Calculated properties

Na2C2 [I41/acd] by HSE => calculated VBM–CBM gap 4.7 eV
BeZrN₂ [P3m1, #156] by HSE => calculated VBM–CBM gap 3.0 eV
P₂O₃S₂ [C2, #5] by HSE => calculated VBM–CBM gap 5.6 eV
BeZnSn2Sb4 [I-42m] by HSE => calculated VBM–CBM gap 0.2 eV
SnBrF [Pna2₁, #33] by r2SCAN+rVV10 => calculated VBM–CBM gap 3.1 eV
K₃BaSbTe [P6̄m2, #187] by r²SCAN => calculated VBM–CBM gap 1.4 eV
Sr₄O₃(O₂) [R3̄m, #166] by r²SCAN => calculated VBM–CBM gap 3.3 eV
RbRhTe₂ [R3̄m, #166] by HSE => calculated VBM–CBM gap 1.1 eV
PdBrCl [P2₁, #4] by GW (G0W0@r2SCAN) => calculated VBM–CBM gap 1.7 eV
KTl(CN)₄ [I4₁/a, #88] by HSE => calculated VBM–CBM gap 7.2 eV
RbPt₂Se₃ [R3̄m, #166] by HSE => calculated VBM–CBM gap 1.7 eV
Pd₂FeSn [Fm3̄m, #225] by r²SCAN => calculated VBM–CBM gap 0.0 eV
Tm₂S₃ [Pnma, #62] by r²SCAN (remark: 4f levels left out) => calculated VBM–CBM gap 1.0 eV; vs measured: Tm2S3 (cubic): band gap 2.43 eV
Ta2ZnC [P63/mmc] by r²SCAN => calculated VBM–CBM gap 0.0 eV
Sr(BH₄)₂ [R3̄, #148] by r²SCAN => calculated VBM–CBM gap 6.6 eV
SrPbI₄ [P2/c, #13] by DD-r2SCANH with spin-orbit coupling => calculated VBM–CBM gap 3.3 eV
IrTe₆I₃ [R3̄c, #167] by G0W0 with spin-orbit coupling => calculated VBM–CBM gap 1.2 eV
Na₅MgSnSb [R3m, #160] by G0W0 with spin-orbit coupling => calculated VBM–CBM gap 0.5 eV
langasite-type Ba₃Ga₃NbSi₂O₁₄ by r²SCAN => calculated VBM–CBM gap 4.1 eV
TmAlB₄ [Pbam, #55] by r²SCAN (remark: 4f levels left out) => calculated VBM–CBM gap 0.0 eV
Na₂GeO₃ [Ama2, #40] by r2SCAN+rVV10 => calculated VBM–CBM gap 2.7 eV
CdTaS2 [P63/mmc] by GGA-PBEsol => calculated VBM–CBM gap 0.0 eV
Na2Ca2I3Br3 [R32] by r²SCAN => calculated VBM–CBM gap 4.3 eV
TiPN₃ [C2/c, #15], spin-unpolarized by r²SCAN => calculated VBM–CBM gap 1.6 eV
Sr2GeC3H2 [R-3m] by r²SCAN => calculated VBM–CBM gap 0.0 eV
Na2LiPr3Cl12 [P1] by HSE (remark: 4f levels left out) => calculated VBM–CBM gap 5.7 eV
Ca₃AsN [P6₃/mmc, #194] by HSE => calculated VBM–CBM gap 1.2 eV
N-phase NaNbO₃ by HSE => calculated VBM–CBM gap 4.3 eV; vs measured: NaNbO3 (Pbcm): optical gap 3.5 eV (at an unstated temperature, by electron energy-loss spectroscopy, on a polycrystal)
BaAuTeF [Cmme, #67] by G0W0 with spin-orbit coupling => calculated VBM–CBM gap 2.5 eV
NaBrF4 [I4/mcm] by DD-r2SCANH with spin-orbit coupling => calculated VBM–CBM gap 7.4 eV
K₂Na₂CdP₂ [R3̄m, #166] by HSE => calculated VBM–CBM gap 1.3 eV
PbSb2O6-type CaSb₂O₆ [P3̄1m, #162] by HSE => calculated VBM–CBM gap 4.9 eV; vs measured: band gap 3.6 eV (layered structure)